Simulation summary

formula  space group  case  functional  remark  result  experiment
SiO₂  P3₁21  +3.6% biaxial (0001) strain at constant perpendicular cell length  PBE+D3  -  theoretical energy gap 6.1 eV  unstrained SiO2 (quartz, P3121): band gap = 9.0 eV (approximate)
Cd₅OSe₄  I4/mmm  -  DFT (PBEsol)  -  formation energy per atom -0.5 eV atom⁻¹  -
Al₈Te₂Se₃S₃  Cm  -  PET-OMat-S+D3(BJ) (machine-learned potential)  -  atomic volume 25 Å³ per atom  -
FePtNi₂ intermetallic  Pmm2  -  EAM (force field)  without LO-TO splitting  highest phonon wavenumber at q = 0 (without LO–TO splitting) 297 1/cm  -
ordered GaP₀.₅As₀.₅  Pmn2₁  +1% equibiaxial strain in (001)  r2SCAN meta-GGA  -  theoretical energy gap 1.5 eV  unstrained GaP0.5As0.5 (alloy, F-43m): band gap = 2.05 eV
In₂NP  P3m1  -  MACE-MPA-0 (machine-learned potential)  -  lowest optical-branch frequency at the BZ center (negative for an imaginary mode) 62.49 1/cm  -
Na₄SiCO₆  C2  -  WC  -  atomic volume 12 Å³ per atom  -
rock-salt LiBr  Fm-3m  -  DFT (PBEsol)  -  atomic volume 20 Å³ per atom  volume = 20.81 Å³/atom (diffraction)
In5AlP6  P-4m2  at 6 GPa  r2SCAN meta-GGA  -  directionally averaged hole effective mass (harmonic mean) 0.243 m₀  -
HfPtSe₂Te₂  -  nanosheet  HSE06 hybrid DFT  doubtful  VBM depth below vacuum 5.2 eV  -
tin oxide SnO  -  nanosheet  PBE+D3(BJ)  -  VBM depth below vacuum 5.4 eV  -
FePt2Ni  P4/mmm  -  DFT (PBE)  -  bulk resistivity × MFP, basal plane 8.149 10⁻¹⁶ Ω m²; out-of-plane (c-axis) ρλ product 9.309 10⁻¹⁶ Ω m²  -
SrFeCO₂  P4/mmm  +0.75% uniaxial strain parallel to [001]  DFT (PBE)  -  cell parameter a 4.042 Å; c lattice constant 3.675 Å; ρ 5.185 g cm⁻³; mean nearest-neighbor separation 2.090 Å; min. Sr–1NN distance 2.731 Å; distance from strontium to the furthest atom in its first coordination sphere 2.858 Å  -
LiIn intermetallic  Pm-3m  -  MACE-MPA-0 (machine-learned potential)  -  atomic volume 20 Å³ per atom  LiIn (Fd-3m): volume = 19.53 Å³/atom (diffraction)
GaAl₂B₂As₅  Imm2  -2% uniaxial strain parallel to [100]  MACE-MPA-0+D3(BJ) (machine-learned potential)  -  lowest optical-branch frequency at the BZ center (negative for an imaginary mode) 62.62 1/cm  -
WMo3Se2Te6  Pm  -0.5% biaxial strain in the (001) plane  rev-vdW-DF2  -  elastic strain energy 0.675 meV per atom; average of the two in-plane principal stresses (tension taken as positive) -0.828 GPa  -
LuTaO4  Cmmm  -  DFT (PBEsol)  -  lowest optical-branch frequency at the BZ center (negative for an imaginary mode) -63.46 1/cm; average ε∞ 5.073; n∞ (orientational average) 2.252  LuTaO4 (M'-type fergusonite, P2/a, P2/c): electronic permittivity = 4.18 (ceramic, 300 K, infrared reflectivity fit)
MnCo₂ intermetallic  P-3m1  pressurized to 7.5 GPa  DFT-LDA  -  electronic density of states near the Fermi level (within about 0.2 eV) 1.447 states/eV per atom; Fermi velocity averaged over the Fermi surface 3.036 10⁵ m/s  -
tin silicide Sn₁₁Si  Cm  -  r2SCAN meta-GGA  -  formation energy per atom 0.0 eV atom⁻¹  -
Fe3ScC  Pm-3m  on the lattice of Fe3AlC  DFT (PBEsol)  -  electronic density of states near the Fermi level (within about 0.2 eV) 1.124 states/eV per atom; Hill shear modulus 158.7 GPa; Young's modulus E in the Hill approximation 404.2 GPa; c11 590.8 GPa; c12 150.1 GPa; c44 127.1 GPa  -
hafnium titanium nitride HfTiN  Cmmm  -2% uniaxial strain parallel to [010]  DFT (PBEsol)  -  electronic density of states near the Fermi level (within about 0.2 eV) 0.451 states/eV per atom; elastic strain energy 6.659 meV per atom; uniaxial stress (tension positive) -7.944 GPa  -
hafnium titanium nitride Hf₄Ti₃N₇  C2/m  -2% uniaxial strain parallel to [010]  DFT (PBEsol)  -  atomic volume 10 Å³ per atom  -
B2 W₀.₅Mo₀.₅  -  initially CsCl-type  r2SCAN meta-GGA  -  atomic volume 16 Å³ per atom  -
AgAl  Fd-3m  -  MACE-MPA-0 (machine-learned potential)  -  atomic volume 17 Å³ per atom  AgAl (R-3m): volume = 17.18 Å³/atom (diffraction)